| crystal | symmetry | system | lab value | theory | remark | total magnetic moment per atom [μB per atom] |
|---|---|---|---|---|---|---|
| TiCo7 | Fm-3m, cubic | - | - | r²SCAN | doubtful | 1.3 |
| Fe7SnAl4 | P-3m1 | - | - | HSE06 | - | 1.5 |
| Fe3Sn2 | R-3m | at 3 GPa | Fe3Sn2 (R-3m) at ambient pressure: net moment = 1.18 μB/atom (roughly, at 5 K) | PBEsol | - | 1.2 |
| CrB-type manganese monoboride | - | - | saturation moment per atom = 0.77 μB (10 K, vibrating-sample magnetometry) | LDA | - | 0.7 |
| Co3PO8 | R-3m, rhombohedral | pressurized to 20 GPa | - | r²SCAN | - | 0.2 |
| TiV3In2Si2 | P3m1, trigonal | - | - | MVS | - | 0.2 |
| TaCo4Au | F-43m, cubic | - | - | WC | doubtful | 0.5 |
| Mn2IrRh2PtAl2 | P-4m2, tetragonal | ordered P-4m2 structure with 33% unlike-atom pairs | - | r²SCAN | - | 1.1 |